Simulation summary

Within r2SCAN+rVV10, Ca(N$_{3}$)$_{2}$ (space group Fddd) is found to have a computed least direct gap of 3.91 eV.

Zr$_{4}$NiAl$_{3}$ (space group Amm2) (spin polarisation off) was studied in r²SCAN, where its volume equals 19.0 Å³/atom.

Tl$_{6}$SnI$_{10}$ (space group P$\bar{3}$1c) was studied in r2SCAN+rVV10, where its volume equals 37.5 Å³/atom.

ThFe$_{2}$Si$_{2}$ (space group I4/mmm) was studied in r²SCAN, where its largest atomic moment equals 2.31 μB, its magnetisation equals 0.00 T, its size of the spin polarisation at Fermi level equals 0.0 % and its lead of parallel spins over the best other order equals -43 meV per magnetic atom.

When Cu3TaSe4 (P-43m) is measured, the band gap is 2.43 eV (powder, optical absorption). sulvanite-type Cu$_{3}$TaSe$_{4}$ was studied in HSE06, where its computed band gap equals 2.45 eV.

LiBaSmSe$_{3}$ (space group Cmcm) was studied in GGA-PBE, where its density equals 5.31 g/cm³ and its energy above competing phases equals -19 meV/atom.

In the lab, SnWO4 (Pnna) shows a volume of 13.65 Å³/atom (diffraction). Within r2SCAN+U, SnWO$_{4}$ (space group I4$_{1}$md) is found to have a volume of 11.9 Å³/atom.

Experiment gives Cs2NaLuCl6 (ideal cryolite (elpasolite), cubic, Fm-3m) a formation enthalpy of -2390 kJ/mol (single crystal, 298 K, solution calorimetry with thermochemical cycle). Cs$_{2}$NaLuCl$_{6}$ (space group P$\bar{3}$m1) was studied in r2SCAN+rVV10, where its formation energy equals -2.48 eV/atom.

BiPdSe (space group P213) was studied in GGA-PBE, where its volume equals 23.3 Å³/atom.

Ni3O4 (space group Fd-3m) was studied in GGA-PBE, where its formation energy equals -0.81 eV/atom.

Cs2NiVCl6 (space group Fm-3m) was studied in r2SCAN+rVV10, where its volume equals 24.4 Å³/atom.

Within r²SCAN, Mg$_{2}$ScO$_{2}$(BO$_{3}$) (space group Cm) is found to have a formation energy of -3.14 eV/atom.

When LiBeP (anti-PbFCl type, P4/nmm) is measured, the density is 1.98 g/cm³. LiBeP (space group Pnma) was studied in HSE06, where its computed least direct gap equals 2.54 eV, its density equals 2.12 g/cm³ and its energy above competing phases equals 18 meV/atom.

Within r²SCAN, CaCoSi (space group P4/nmm) is found to have a formation energy of -0.48 eV/atom.

Within r2SCAN+rVV10, Li$_{4}$MgS$_{3}$ (space group P$\bar{4}$3m) is found to have a volume of 18.9 Å³/atom.

In experiments on SrWO4 (I41/a), the formation enthalpy is -1639 kJ/mol (298 K, Barin's thermochemical tables). Within r²SCAN, SrWO$_{4}$ (space group I$\bar{4}$2m) is found to have a formation energy of -2.78 eV/atom.

Within GGA-PBE, Li$_{3}$UO$_{4}$ (space group I4/mmm) is found to have a volume of 10.7 Å³/atom.

K$_{5}$AgBi$_{2}$ (space group R$\bar{3}$m) was studied in r2SCAN+rVV10, where its computed band gap equals 0.71 eV.

Within r²SCAN, CeFe2B6 (space group Immm) is found to have a magnetic moment of 0.37 μB/atom.

Ba$_{8}$Mn$_{13}$Pd$_{3}$O$_{40}$ (space group P2/m) was studied in HSE06, where its largest atomic moment equals 2.68 μB, its magnetisation equals 0.21 T and its lead of parallel spins over the best other order equals -37 meV per magnetic atom.

Experimentally, Sr2InSbO6 (P21/c) has a band gap of 4.2 eV (powder, diffuse reflectance). double perovskite Sr$_{2}$InSbO$_{6}$ was studied in HSE06, where its computed band gap equals 3.56 eV.

Within r²SCAN, orthorhombic CaSiN$_{2}$ is found to have a magnetic moment of 0.00 μB/atom.

Fe2V2O7 (space group C2/m) was studied in GGA-PBE, where its magnetic moment equals 0.73 μB/atom.

Within r2SCAN+U+rVV10, HgFeI4 (space group I-4) is found to have a largest atomic moment of 3.59 μB, a magnetisation of 0.00 T and a lead of parallel spins over the best other order of -1 meV per magnetic atom.

BaGa$_{2}$F$_{8}$ (space group P4/mmm) was studied in r2SCAN+rVV10, where its computed band gap equals 6.49 eV.

Within r2SCAN+U, RaV$_{2}$F$_{6}$ (space group P6$_{3}$/mmc) is found to have a volume of 16.1 Å³/atom.

Within r²SCAN, MgAuIn (space group F-43m) is found to have a formation energy of -0.46 eV/atom.

Within r2SCAN+rVV10, KCu$_{3}$S$_{3}$ (space group C2/m) is found to have a density of 3.88 g/cm³, a cohesive energy of 3.76 eV/atom and a states at Fermi level of 0.649 per eV per atom.

La$_{3}$Pd$_{3}$SbP$_{2}$ (space group P6$_{3}$mc) was studied in r²SCAN, where its volume equals 22.7 Å³/atom.

As measured, TaSi2 (P6422) has a bulk modulus of 192.5 GPa (295 K, resonant ultrasound spectroscopy). Within r²SCAN, TaSi$_{2}$ (space group I4/mmm) is found to have a bulk modulus of 192 GPa.

Within r²SCAN, double perovskite LiLa$_{2}$RuO$_{6}$ is found to have a density of 6.51 g/cm³ and a cohesive energy of 5.99 eV/atom.

FeZrF6 (space group P-1) was studied in r2SCAN+U, where its volume equals 15.5 Å³/atom.